Computed values

Experimentally, Sr2NbInO6 (P21/c) has a volume of 13.36 Å³/atom (diffraction).
Q: What does MACE-MPA-0 (machine-learned potential) give for Sr2NbInO6 (space group Fm-3m)?
A: The V/N is 14.2 Å³ per atom.